AM05 run on potassium cadmium aluminum sulfide (KCd2AlS4) (space group #121) finished: computed Eg = 1.48 eV
LDA run on intermetallic CaRhSn3 (space group #107) finished: computed Eg = 0.00 eV
HSE06 run on Cu2Pd2Pt2FeCr (space group #21) (remark: not the ground state) finished: computed Eg = 0.00 eV
B3PW91 run on GaB2P3 (space group #156), external pressure of 16 GPa (remark: doubtful: the step to a band edge, which was taken from another method's bands, may not hold here) finished: computed Eg = 0.72 eV
HISS run on strontium zirconium lead oxide (Sr4ZrPb3O12) (space group #2), ε_biax = +1.6% in the (010) plane finished: computed Eg = 2.60 eV
HSE06 run on 27R-carborundum (space group #160), ε_biax = -1.6% in the (0001) plane finished: computed Eg = 2.85 eV [lab value: unstrained SiC (phase not stated): band gap = 3.23 eV (one of several polytypes)]
DSH run on LT-PtTiGe, uniaxial [001] strain of -1% finished: computed Eg = 1.31 eV
DD-PBE0 run on indium aluminum phosphide (InAl2P3) (space group #119), +2% equibiaxial strain in (001), other strain components zero finished: computed Eg = 2.24 eV
PBEsol run on TaAu4 (space group I4/m) finished: computed Eg = 0.00 eV
RS-DDH run on cadmium gallium sulfide (space group #111) finished: computed Eg = 3.15 eV [lab value: CdGa2S4 (I-4): band gap = 3.44 eV (298 K, direct; nature of gap disputed, absorption)]
AM05 run on cesium aluminum telluride (CsAlTe2) (space group #15) finished: computed Eg = 2.04 eV
HISS run on CoNi3Si8 (space group Pm-3m), -2.25% uniaxial strain along [110] finished: computed Eg = 0.00 eV
rSCAN run on Y2Se2Te (space group #71) finished: computed Eg = 1.82 eV
DD-r2SCANH run on double perovskite strontium aluminum tantalate finished: computed Eg = 6.12 eV
BEEF-vdW run on LaSeO3H (space group #11), using the LaSeO3F cell parameters finished: computed Eg = 2.77 eV
LDA run on potassium lanthanum titanium oxide (KLaTi2O6) (space group #123) finished: computed Eg = 1.81 eV
BLYP run on intermetallic TiAuZnAl (space group #47) finished: computed Eg = 0.00 eV
HSE06 run on MoPt2-type Pt2W, external pressure of 8 GPa finished: computed Eg = 0.00 eV
AM05 run on Ga2InBSb4 (space group #6) finished: computed Eg = 0.00 eV
HSE06 run on Na2V2Br5Cl (space group Amm2) (remark: not the ground state) finished: computed Eg = 2.74 eV
HSE06 run on intermetallic La2Ni2Sn (space group #71), using the La2Pd2Sn cell parameters finished: computed Eg = 0.00 eV
PBEsol run on rubidium tantalum oxide (Rb3TaO8) (space group #121) finished: computed Eg = 3.17 eV
revTPSS run on LaCu2Ga2 (space group I4/mmm) finished: computed Eg = 0.00 eV
LDA run on BiSbTe2Br2 (space group Pm) finished: computed Eg = 0.89 eV
DD-r2SCANH run on wurtzite boron monophosphide, +2.25% equibiaxial strain in (11-20), other strain components zero finished: computed Eg = 1.80 eV [lab value: unstrained BP (F-43m): band gap = 2.1 eV]
evGW@r2SCAN run on BiLaNa2TeS3 (space group #6), uniaxial [001] strain of -0.5% finished: computed Eg = 3.11 eV
HSE06 run on intermetallic Sm2ZnAl (space group #123) finished: computed Eg = 0.00 eV
HSE06 run on intermetallic GdMnCo4 (space group #216) (remark: not the ground state) finished: computed Eg = 0.00 eV
PBEsol+U run on BVO4 (space group I41/amd), on the lattice of BTaO4 finished: computed Eg = 1.00 eV
r2SCAN run on NbIrCo4 (space group F-43m) finished: computed Eg = 0.00 eV
HSE06 run on ordered Cd0.5Hg0.5Se (space group #8) finished: computed Eg = 0.62 eV
optB88-vdW run on AlPGeS (space group P3m1) finished: computed Eg = 0.97 eV